## ZnAl2O4 spinel (Fd-3m)
DFT-PBEsol results
V/N: 9.5 Å^3/atom
observed: volume 9.44 Å³/atom (diffraction)

## Sn2Hf2Te3SSe4, isolated sheet
SevenNet-l3i5 (machine-learned potential) results
mixing energy relative to isostructural HfSnS2Se2 and HfSnTe2Se2 sheets: -12.90 meV/atom

## orthorhombic RuAsN (1 0 0) surface (Pmn21), 5.7 Å film
DFT-PBEsol results
EA: 4.72 eV

## BaWO4 (I41/amd), (110) surface, 5.7 Å film
DFT (r2SCAN) results
mean distance to the closest neighbouring atom: 1.927 angstrom
slab thickness d between the centres of the outermost atoms: 4.779 angstrom
shortest interatomic distance: 1.773 angstrom

## monoclinic Ni3Fe2Mn (P2/m)
DFT (LDA) results
net magnetization: 1.36 μ_B/atom

## monoclinic GeSi7 (Pm), neutral silicon monovacancy (site 3 of 7), 32-atom cell, Ge-rich
DFT (r2SCAN) results
ΔEf: 3.71 eV

## orthorhombic CV2 (0 1 0) surface (Pbcn), 11.4 Å film
DFT-PBEsol results
surface formation energy: 3.74 J/m²

## monoclinic Sb4S3Te3 (Cm), isolated sheet, 1 layer
DFT (r2SCAN) results
remark: doubtful: it includes the strain energy of another functional's geometry
ΔHf: -0.12 eV/atom

## monoclinic InLiBr2I2 (P2/m)
HSE06@PBE results
theoretical bandgap energy: 2.21 eV

## scheelite strontium tungsten oxide
optB86b-vdW results
theoretical bandgap energy: 4.35 eV

## Ba2Sr2BiSb (Imm2)
DFT (LDA) results
V/N: 38.5 Å^3/atom

## epsilon-SnAg3 (1 0 0) surface (Pmmn), 12.2 Å film
PBE+D3(BJ) results
work function Φ: 4.41 eV

## rhombohedral GaInSe2 (R3m), isolated sheet, 4 layers
PBE0@PBE results
theoretical bandgap energy: 1.67 eV

## nickel monosilicide (NiSi), slab model of the (001) surface, about 11 Å thick, with Co for the outermost Ni
DFT-PBE results
work function Φ: 4.45 eV

## As2Se3 (C2/m), sheet, 1 layer
HSE06@PBE results
ionization potential (IP): 5.42 eV

## In3GaAlAs5 (R3m), (11-20) surface, 6.3 Å film
DFT-PBEsol results
EA: 4.70 eV

## trigonal Hg3SrBa2 (P-3m1)
DFT-PBEsol results
ΔHf: -0.58 eV/atom

## triclinic Pb2Li6NaKO8 (P1)
optB88-vdW results
theoretical HOMO-LUMO gap: 1.768 eV

## rhombohedral AuPt (10-10) surface (R-3m), 6.5 Å film
DFT-PBEsol results
mean distance to the closest neighbouring atom: 2.717 angstrom
slab thickness d between the centres of the outermost atoms: 5.031 angstrom
shortest interatomic distance: 2.665 angstrom

## tetragonal Be2CaGe2 (P4/nmm), neutral beryllium-on-germanium antisite defect (4-fold site), 30-atom cell, from the pure elements
PET-OMat-S (machine-learned potential) results
ΔEf: 0.45 eV

## NiPdSi2 (Pmn21), (100) surface, 5.1 Å film
DFT-PBEsol results
work function Φ: 4.59 eV

## trigonal Si2CGe (P3m1), neutral carbon-on-germanium antisite defect (site 1 of 2), 32-atom cell, from the pure elements
MS2 results
remark: doubtful: it includes the strain energy of another functional's geometry
ΔEf: -0.95 eV

## trigonal H2ZnO2 (P-3m1), isolated sheet, 4 layers
PBE+D3(BJ) results
EA: 1.48 eV

## indium monobismuthide (InBi), slab model of the (100) surface, about 10 Å thick, with P for the outermost Bi
DFT (LDA) results
theoretical bandgap energy: 0.00 eV